1. LaYSe$_3$ (space group No. 62): HSE06 calculated minimum direct energy gap 2.34 eV, calculated E$_g$ (with SOC) 1.93 eV
2. LiCu3ZnSi2S7 (space group P1): HSE06 calculated minimum direct energy gap 3.01 eV, mass per unit volume 3.52 g cm⁻³, decomposition energy (negative if stable) 5 meV/atom
3. LaScW$_3$O$_{12}$ (space group No. 2), without spin polarization: r2SCAN calculated minimum direct energy gap 4.21 eV
4. HfSn2F8 (space group C2/m): HSE06 calculated minimum direct energy gap 5.39 eV
5. Ge2SeS (space group P21/m): HSE06 calculated minimum direct energy gap 1.57 eV, calculated E$_g$ (with SOC) 1.53 eV; vs lab value: Ge2SeS (alloy, Pnma): smallest direct gap = 1.38 eV (polarised absorption and photoreflectance), band gap = 1.38 eV (polarised absorption and photoreflectance)
6. chalcopyrite silver gallium telluride: HSE06 calculated minimum direct energy gap 1.25 eV; vs lab value: band gap = 1.32 eV (chalcopyrite, direct)
7. ordered In$_2$Se$_{1.5}$S$_{1.5}$ (space group No. 119): HSE06 calculated minimum direct energy gap 1.64 eV
8. ordered In$_{0.5}$Ga$_{0.5}$N (space group No. 115): HSE06 calculated minimum direct energy gap 0.76 eV, calculated E$_g$ (with SOC) 0.76 eV; vs lab value: In0.5Ga0.5N (alloy, wurtzite, P63mc): band gap = 1.75 eV (film, 295 K, optical absorption)
9. germanium(IV) sulfide (space group No. 137): r2SCAN+D4 calculated minimum direct energy gap 1.82 eV
10. CsBa3(CN2)(N3)F4 (space group Cmme): HSE06 calculated minimum direct energy gap 4.00 eV
11. V$_9$Te$_8$ (space group No. 1): HSE06 calculated minimum direct energy gap 0.41 eV
12. BeScAlO$_4$ (space group No. 62): HSE06 calculated minimum direct energy gap 6.39 eV
13. rhombohedral BiAlO$_3$ (space group No. 161): HSE06 calculated minimum direct energy gap 4.22 eV, mass per unit volume 8.49 g cm⁻³; vs lab value: density = 8.201 g/cm³ (perovskite, from unit-cell volume)
14. AgVWO6 (space group P-1): HSE06 calculated minimum direct energy gap 2.64 eV
15. SmBS3 (space group Pna21): HSE06 (remark: 4f levels left out) calculated minimum direct energy gap 3.39 eV
16. RaBaCuScO$_3$Te (space group No. 129): HSE06 calculated minimum direct energy gap 2.14 eV, calculated E$_g$ (with SOC) 1.91 eV
17. Be$_2$SiC$_2$ (space group No. 137): HSE06 calculated minimum direct energy gap 1.91 eV
18. BaPbO$_2$ (space group No. 14): HSE06 calculated minimum direct energy gap 3.04 eV, calculated E$_g$ (with SOC) 2.80 eV
19. Ag$_8$BiIn$_8$Te$_7$S$_7$At (space group No. 1): HSEsol calculated minimum direct energy gap 0.76 eV, mass per unit volume 5.95 g cm⁻³, decomposition energy (negative if stable) 62 meV/atom
20. Ca5As2O2 (space group Ima2): r2SCAN calculated minimum direct energy gap 2.08 eV
21. SrGeO$_2$(OH)$_2$ (space group No. 43): HSE06 calculated minimum direct energy gap 5.68 eV
22. Li$_6$Hf$_2$TiN$_6$ (space group No. 162): HSE06 calculated minimum direct energy gap 3.15 eV, calculated E$_g$ (with SOC) 2.39 eV
23. RbSbS$_3$ (space group No. 4): HSE06 calculated minimum direct energy gap 2.53 eV, calculated E$_g$ (with SOC) 2.44 eV
24. K2La2Zr3O10 (space group P21/c): HSE06 calculated minimum direct energy gap 5.26 eV